First-principles data

Crystal, Space group, Functional, Remark, Volume per atom [Å³/atom], experimental value
CaBi2O4, C2/m, HSE, -, 17.5, -
SnHg2SiAs4, "Fmm2, #42", PET-MAD-S 1.6 (machine-learned potential), -, 26.3, -
Pb5SSe2Te2, "I4mm, #107", GGA-PBEsol, -, 30.1, -
Nb2MgC, "Cm, #8", vdW-DF3-opt2, -, 15.9, -
Sn2CaS3, "I4/mmm, #139", GGA-PBEsol, -, 23.4, -
Cs5CuBi2, R-3m, PET-MAD-S 1.6 (machine-learned potential), -, 45.6, -
AlGaBAs3, "Imm2, #44", GGA-PBEsol, doubtful: it relaxed to a cell whose proportions differ from the given one's by over 8%, 19.5, -
In8La2SrBa5, "I4/mmm, #139", HSEsol, -, 34.6, -
Mg2CdY3Cu3, Amm2, OFR2, -, 20.5, -
Ga2Rh2ZrHfMg2, "P-4m2, #115", MS0, -, 16.7, -
Mn3B4, "C2/m, #12", SevenNet-0 (machine-learned potential), -, 8.0, Mn3B4 (Immm): volume 8.24 Å³/atom (diffraction)
MgGeAsP, "I212121, #24", HSE12, -, 23.0, -
In2Ga3AlP4Sb2, Cm, r²SCAN, -, 24.8, -
RuOs2Pd4, C2/m, BEEF-vdW, -, 15.0, -
Co4W3VGe4, "Pm, #6", r2SCAN+rVV10, -, 12.9, -
SiO2, "Ibam, #72", GGA-PBEsol, -, 13.4, SiO2 (P3221): volume 12.55 Å³/atom (diffraction)